DFT results

DFT (r2SCAN) predicts that TiHfCN in Cm, no. 8 has a volume per atom of 11.0 Å³/atom. PET-OMAD-S (machine-learned potential) predicts that TiO2 in P3221 (+1.2% biaxial strain in the (11-20) plane) has a volume per atom of 19.8 Å³/atom. In the lab, unstrained TiO2 (P42/mnm) shows a volume of 10.38 Å³/atom (diffraction). DFT (PBE) gives ordered Mg0.75Cd0.25O in Pm-3m, no. 221 (+2% (001) biaxial strain) a volume per atom of 11.2 Å³/atom. DFT (PBE) predicts that Pt2Pd4Ge2Si in Pm, no. 6 has a volume per atom of 15.3 Å³/atom. PET-MAD-S 1.6+D3(BJ) (machine-learned potential) predicts that Al2B4N5Sb in Amm2, no. 38 has a volume per atom of 13.3 Å³/atom. DFT (PBEsol) gives AgCuO in Cmme, no. 67 (at a pressure of 2.5 GPa) a volume per atom of 13.6 Å³/atom. DFT (PBEsol) gives ordered PbS0.5Se0.5 in R-3m, no. 166 a volume per atom of 27.0 Å³/atom. SevenNet-l3i5 (machine-learned potential) predicts that Hf3Zn in Pmm2, no. 25 has a volume per atom of 20.5 Å³/atom. DFT (r2SCAN) predicts that VWSi4 in C2/m, no. 12 (+1% uniaxial strain parallel to [010]) has a volume per atom of 13.1 Å³/atom. DFT (PBE) gives Ir2PdNiSi4 in Pm, no. 6 a volume per atom of 14.3 Å³/atom. DFT (PBEsol) predicts that SnGe in I-4m2 has a volume per atom of 22.5 Å³/atom. PET-OMat-S (machine-learned potential) gives LaYAl2O6 in I-42m, no. 121 (+1.6% uniaxial strain parallel to [100]) a volume per atom of 10.8 Å³/atom. DFT (r2SCAN) gives W2Mo2GeSi7 in P4mm, no. 99 (+2.4% (001) biaxial strain) a volume per atom of 14.2 Å³/atom. DFT (PBEsol) predicts that LiAlPI in P63mc, no. 186 (+2% (0001) biaxial strain) has a volume per atom of 26.6 Å³/atom. DFT (PBEsol) gives NaGdSSe in R3m, no. 160 (-1.5% (0001) biaxial strain) a volume per atom of 23.5 Å³/atom. DFT (r2SCAN) gives CaCdPI in Pmm2, no. 25 (at a pressure of 1 GPa) a volume per atom of 35.2 Å³/atom. DFT (PBEsol) predicts that Ba2PTaO6 in P4/mmm, no. 123 has a volume per atom of 13.3 Å³/atom. MACE-MPA-0 (machine-learned potential) predicts that LaIn2 in Imma, no. 74 has a volume per atom of 28.6 Å³/atom. rSCAN predicts that AlB2-type yttrium disilicide has a volume per atom of 19.0 Å³/atom. Experimentally, it has a volume of 17.71 Å³/atom (diffraction). TPSS gives ordered CdS0.5Se0.5 in R-3m, no. 166 a volume per atom of 21.9 Å³/atom. DFT (LDA) gives LaIr3Si2 in P6/mmm, no. 191 a volume per atom of 16.3 Å³/atom. DFT (PBEsol) predicts that CaZrPd4Bi2 in R-3m, no. 166 has a volume per atom of 19.7 Å³/atom. GFN1-xTB (tight binding) gives Si2CGe in P3m1, no. 156 a volume per atom of 16.6 Å³/atom. DFT (PBE) gives ordered Sn0.25Ge0.375Si0.375 in R3m, no. 160 a volume per atom of 25.4 Å³/atom.